DFT results

| Compound | Symmetry | System | Theory | Remark | Result | observed |
|---|---|---|---|---|---|---|
| AlGa3O6 | R3 | - | GGA-PBE | - | atomic volume 9.8 Å^3/atom | - |
| VOsGe | Cm | - | GGA-PBE | - | net spin moment 0.14 μB per atom | - |
| Ba3HfO9Ti2 | Pmm2 | -0.8% equibiaxial strain in (001) | r²SCAN | - | ΔE vs. the undeformed cell 2.073 meV atom⁻¹; average in-plane stress (σxx + σyy)/2 (tensile > 0) -2.837 GPa | - |
| GeIn2O7Si | Cm | [001]–[010] shear strain: +4.5% | HSE06@PBE | - | theoretical lowest direct bandgap 4.299 eV | - |
| AsIS | Pnma | - | PBE0@PBE | - | theoretical lowest direct bandgap 2.956 eV | - |
| ScAgTi2O6 | I-42m | - | GGA-PBE | - | atomic volume 11.0 Å^3/atom | - |
| BaHf2O6Sr | Fm-3m | - | GGA-PBEsol | - | polycrystalline Poisson's ratio ν (Hill average) 0.246; longitudinal sound velocity vl (polycrystalline) 6.303 km s⁻¹; shear sound speed (polycrystalline) 3.659 km s⁻¹; θD from the mean sound velocity 501.5 K | - |
| MgO2Zn | Pmmn | ε_[001] = +3.6%, uniaxial | GGA-PBE | - | electron effective mass 0.25 m_e | - |
| Sc3InN4 | Pm-3m | - | LAK | - | modulus of rigidity (Hill average) 141.2 GPa; Hill-averaged Young's modulus 343.6 GPa; elastic stiffness constant C11 362.7 GPa; elastic stiffness constant C12 122.1 GPa; elastic stiffness constant C44 157.1 GPa | - |
| GeSi5 | I-4m2 | at p = 4 GPa | Tersoff (force field) | without LO-TO splitting | highest Γ-point phonon frequency 554 cm^-1 | - |
| C2Ge3 | Imm2 | - | rev-vdW-DF2 | - | atomic volume 14.2 Å^3/atom | - |
| LaSe | Fm-3m | on the lattice of LaTe | PW91 | - | theoretical Eg 0.00 eV | unstrained LaSe (NaCl type, Fm-3m): band gap 0 eV (a metal, no gap) |
| AlAs2B | I212121 | - | LAK | - | theoretical lowest direct bandgap 1.559 eV | - |
| VAlO3 | R3c | spins ferromagnetic | LDA | - | atomic volume 9.0 Å^3/atom | - |
| H6KLuZn | P3m1 | - | GGA-PBEsol | - | hole effective mass mh* harmonically averaged over directions 0.371 m_e | - |
| K | Im-3m | - | GGA-PBE | - | incompressibility 4 GPa | bulk modulus 3.4 GPa (from measured elastic constants) |